GGA-PBEsol predicts that rhombohedral LiScF4 (R-3m) (at p = 5 GPa) has a volume per atom of 10.4 A^3/atom.
r²SCAN gives PbSn4S2Te3 (I4mm) a formation energy from the elements of -0.31 eV/atom.
MACE-MPA-0 (machine-learned potential) predicts that IrPtO4 (Pmmm) (-1.5% biaxial strain in the (001) plane) has an elastic strain energy of 8.418 meV per atom and a direction-averaged in-plane stress σ_ip (positive for tension) of -8.339 GPa.
HSE06@PBE predicts that cubic CdZnIn4O8 (F-43m) has a theoretical E_g^dir of 2.658 eV.
GGA-PBEsol predicts that tetragonal ZrPCl (P-4m2) (at p = 1 GPa) has a reciprocal of the direction-averaged inverse hole effective mass of 0.866 m₀.
PET-OMat-S+D3(BJ) (machine-learned potential) predicts that cubic Ba2ZrTiO6 (Fm-3m) (+0.5% axial strain in the [110] direction) has a minimum optical phonon frequency ω_min at the Γ point (imaginary modes negative) of 100.1 cm⁻¹.
HSE06 predicts that a sheet of Cl (remark: doubtful: this k-mesh is coarse for a metal) has a WF of 6.47 eV.
HSE06 gives B20 RuGe (remark: doubtful: the step to a band edge, which was taken from another method's bands, may not hold here) a theoretical band gap of 0.56 eV. When it is measured, the band gap is 0.15 eV (B20 cubic, ceramic, electrical resistivity).
GGA-PBEsol predicts that zinc-blende AlP (+0.75% shear, axes [110] and [001]) has a mean distance to the closest neighbouring atom of 2.368 Å, a shortest P–neighbor distance in the first coordination shell of 2.368 Å and a longest P–neighbour distance in the first coordination sphere of 2.375 Å.
GFN1-xTB (tight binding) gives Ge3C (Pmn21) a polycrystalline transverse sound velocity of 3.095 km s⁻¹ and a Debye temperature (elastic) of 390.9 K.
GFN1-xTB (tight binding) gives a sheet of W3MoS7Te (-2.4% biaxial strain in its plane) a conduction-band effective mass of 1.13 m₀.
GGA-PBEsol gives trigonal AuAg3In4 (P3m1) (+2.4% axial strain in the [0001] direction) an electronic DOS in a window of about ±0.2 eV centered on the Fermi energy of 0.307 states/eV per atom, an elastic strain energy of 2.647 meV per atom and a uniaxial tensile stress (negative in compression) of 1.352 GPa.
GFN1-xTB (tight binding) predicts that β-Sn (I41/amd) has a volume per atom of 22.2 A^3/atom. Measurements on it find a volume of 27.06 Å³/atom (298 K, diffraction).
revPBE gives HfTiN2 (P4/mmm) (+2% biaxial strain in the (001) plane) (remark: doubtful) an elastic strain energy of 14.20 meV per atom.
GW (G0W0@PBE) predicts that NbCoSn half-Heusler ((001)-plane biaxial strain: +0.75%) has a theoretical E_g^dir of 1.575 eV.
r²SCAN predicts that MgCdTe2 (P4/mmm) (remark: without LO-TO splitting) has a highest-frequency Γ mode without LO–TO splitting of 140 cm⁻¹.
GGA-PBEsol gives cubic BaZrO3 (Pm-3m) (-2.4% [110] uniaxial strain, lateral dimensions fixed) a reciprocal of the direction-averaged inverse hole effective mass of 1.152 m₀, an elastic strain energy of 8.393 meV per atom and a uniaxial tensile stress (negative in compression) of -7.447 GPa.
WC gives trigonal Ag2AuSn (P3m1) (using the Ag2CuSn cell parameters) a theoretical band gap of 0.00 eV.
LDA predicts that cubic CaMgGe (F-43m) has a compression modulus of 48 GPa.
GGA-PBEsol predicts that a sheet of GeSSe has a mean distance to the closest neighbouring atom of 2.464 Å, a thickness t measured between outermost atomic centres of 2.904 Å, a length of lattice vector a of 3.479 Å and a mean bond length between the Ge site and its 6 nearest neighbours of 2.479 Å.
revPBE gives IrPt3GeSi3 (R3) (at 4.5 GPa) an electronic DOS in a window of about ±0.2 eV centered on the Fermi energy of 0.255 states/eV per atom.
GGA-PBE predicts that Lu3Ru2 (P63/m) has a volume per atom of 22.4 A^3/atom.
r²SCAN predicts that orthorhombic AlB3N2As2 (Pmm2) (at p = 2 GPa) has a conduction-band effective mass of 0.44 m₀.
PET-OMat-S (machine-learned potential) predicts that trigonal Zn2SSe (P3m1) (P3m1 ordering, 25% unlike pairs) has an energy relative to the P63mc ordering of -0.241 meV per atom.